When Cs4CrSe2S2 (C2) is calculated with vdW-DF2, the magnetization M is 0.22 Bohr magnetons per atom.
When a neutral Ga interstitial in LiGaAs2O7 (C2) (33-atom cell) is calculated with HSE06 hybrid DFT, the computed width of the largest electronic gap close to E_F is 2.771 eV and the computed HOMO-LUMO gap is 0.000 eV.
We ran HSE06 hybrid DFT on the rubidium zinc iodide RbZnI₃ (C2/m, monoclinic) and found that its computed E_g^dir is 4.197 eV.
We ran HSE06 hybrid DFT on a neutral manganese monovacancy (V_Mn) (4-fold site) in yttrium manganese oxide YMn₇O₁₂ (Im3̄, cubic) (40-atom cell, chemical potentials of the pure elements) (remark: not the ground state; doubtful: it includes the strain energy of another functional's geometry) and found that its formation enthalpy is 4.42 eV.
In experiments on bulk CsCu5Se3 (Pmma), the band gap is 1.4 eV (optical absorption). When the (100) surface of CsCu5Se3 (Pmma) (9.9 Å film) is calculated with DFT (PBEsol), the computed E_g^dir is 0.236 eV.
We ran r2SCAN+rVV10 on phosphorus-site nitrogen (N_P) (site 3 of 4) in Ga₂Al₅P₄As₃ (R3m, rhombohedral) (substitution level 1/16) and found that its substitution energy E_sub is 0.24 eV.
When Cu2CdSnSeTe3 (Cm) is calculated with r2SCAN+rVV10, the computed width of the largest electronic gap close to E_F is 0.430 eV and the computed HOMO-LUMO gap is 0.095 eV.
When the cadmium zinc tungsten oxide Cd₂ZnWO₆ (P2₁/c, monoclinic) is calculated with DFT (PBEsol), the enthalpy of formation is -1.60 eV per atom.
We ran vdW-DF2 on InAl₂NP₂(100) surface (Imm2, orthorhombic) (5.6 Å thick) and found that its VBM depth below vacuum is 5.47 eV.
We ran HSE03 on Ag₃PTe₄(100) surface (Pmn2₁, orthorhombic) (13.0 Å thick) (remark: doubtful: it includes the strain energy of another functional's geometry) and found that its surface energy per unit area is 0.19 J/m².
When the Fe-Co-Ru-Ga compound Fe₂Co₅RuGa₈ (I4/mmm, tetragonal) is calculated with PBEsol+DMFT, the largest local d moment surviving at long times in the paramagnet is 1.500 μ_B, the largest instantaneous d-shell magnetic moment is 2.147 μ_B and the m*/m_band is 2.876.
When gallium-site mercury (Hg_Ga) (11-fold site) in Ti-Ir-Ga compound TiIrGa₅ (P4/mmm, tetragonal) (substitution level 1/20) is calculated with vdW-DF2 (remark: doubtful: the cells may differ in a second way, such as a distortion that only some of them made, so their differences needn't come from the stated change), the N(E) within ~0.4 eV of E_F is 0.425 states/eV per atom.
We ran MS1 on a zinc-for-boron substitution in Ba2SrB2O6 (R-3m) (1 in 8) and found that its M_tot per cell is 1 μ_B and its maximum site-projected spin moment is 0.186 μ_B.
We ran r2SCAN-L on a neutral Nb vacancy in Ba3Nb2TiO9 (P-3m1) (30-atom cell) and found that its N(E) within ~0.4 eV of E_F is 0.502 states/eV per atom.
We ran r2SCAN meta-GGA on sulfur-site phosphorus (P_S) in palladium indium sulfide Pd₂InS₃ (P3̄m1, trigonal) (substitution level 1/18) and found that its cell parameter a is 7.177 Å, its length of lattice vector c is 5.104 Å, its ⟨d_NN⟩ (dopant site, 4-fold coordination) is 2.454 Å and its ΔV_atom/V_atom is -0.173 %.
We ran HSE06 hybrid DFT on the (101) surface of PtCuGa4 (P4/mmm) (6.7 Å film) (remark: doubtful) and found that its work function is 4.27 eV.
As measured, GeO2 (phase not stated) has a formation enthalpy of -2.004 eV/atom (298 K). When germanium oxide (Pnma, orthorhombic) is calculated with DFT (PBEsol) (remark: doubtful: it relaxed to a cell whose proportions differ from the given one's by over 8%), the enthalpy of formation is -1.67 eV per atom.
When a neutral scandium monovacancy (V_Sc) (site 4 of 4) in scandium indium gallium nitride Sc₄InGaN₆ (Pmm2, orthorhombic) (24-atom cell, chemical potentials of the pure elements) is calculated with rSCAN (remark: doubtful: it includes the strain energy of another functional's geometry), the formation enthalpy is 10.14 eV.
We ran DFT (PBEsol) on the Y-Au-Al compound YAu₂Al₂ (I4/mmm, tetragonal) and found that its frequency of the lowest Γ-point optical mode (negative values denote imaginary frequencies) is 69.61 cm-1.
We ran r2SCAN+SOC on the (001) surface plane of Zr-Ag-Al compound ZrAgAl (Cmcm, orthorhombic) (10.8 Å thick) and found that its computed VBM–CBM gap is 0.00 eV.
We ran HSE06 hybrid DFT on cobalt-site gold (Au_Co) in cobalt copper silicide Co₂CuSi₂ (P4/mbm, tetragonal) (substitution level 1/12) and found that its substitution energy E_sub is 2.22 eV.
When a neutral oxygen monovacancy (V_O) in LaOH (F4̄3m, cubic) (24-atom cell, chemical potentials of the pure elements) is calculated with DFT (PBEsol), the formation enthalpy is 6.46 eV.
We ran PET-MAD-S 1.6 (machine-learned potential) on the Pd-Au-Cu compound Pd₃Au₃Cu₂ (Immm, orthorhombic) and found that its V/N is 15.1 Å³ per atom.
When Sn₃SiGe₂N₈ (Cm, monoclinic) is calculated with DFT (PBEsol), the reciprocal of the direction-averaged inverse hole effective mass is 0.769 mₑ, the Hill shear modulus is 122.5 GPa, the E_Hill is 306.0 GPa, the highest zone-center phonon frequency of the computed cell is 829.7 cm-1, the energy relative to the composition-weighted average of Sn₃Ge₃N₈ and Sn₃Si₃N₈ in their Imm2 forms is -9.477 meV atom⁻¹ and the Poisson's ratio (Voigt–Reuss–Hill average) is 0.249.
When iridium dinitride (P2₁/c, monoclinic) is calculated with HSE06 hybrid DFT, the computed width of the largest electronic gap close to E_F is 1.114 eV and the computed HOMO-LUMO gap is 1.114 eV.
When MgSc4AgZn2 (C2/m) is calculated with DFT (PBEsol), the V/N is 19.4 Å³ per atom.
When a neutral hydrogen monovacancy (V_H) in cesium cobalt hydride Cs₃CoH₆ (Fm3̄m, cubic) (30 atoms/cell) is calculated with DSH, the computed width of the largest electronic gap close to E_F is 4.015 eV, the computed HOMO-LUMO gap is 4.015 eV, the M_tot per cell is 1 μ_B and the maximum site-projected spin moment is 1.018 μ_B.
When the lead indium gallium oxide PbInGaO₄ (Imma, orthorhombic) is calculated with DFT (PBEsol) (remark: doubtful: the cell and its end members may not have kept one structure), the energy relative to the composition-weighted average of PbIn₂O₄ and PbGa₂O₄ in their Fd3̄m forms is -17.77 meV atom⁻¹.
When scandium-site lutetium (Lu_Sc) in Sc-Zr-Co compound ScZr₃Co₈ (R3m, rhombohedral) (substitution level 1/4) is calculated with HSEsol, the N(E) within ~0.4 eV of E_F is 0.757 states/eV per atom.
When β-HfMo2O8 (C2/c) is calculated with r2SCAN meta-GGA, the enthalpy of formation is -2.61 eV per atom.
We ran DFT (PBEsol) on neutral hafnium on the zirconium site (Hf_Zr) in calcium hafnium zirconium antimonide Ca₂HfZrSb₄ (P2/m, monoclinic) (32 atoms/cell) and found that its N(E) within ~0.4 eV of E_F is 0.272 states/eV per atom.
When La5Sn3Cl (P63/mcm) is calculated with vdW-DF3-opt1, the N(E) within ~0.4 eV of E_F is 0.819 states/eV per atom.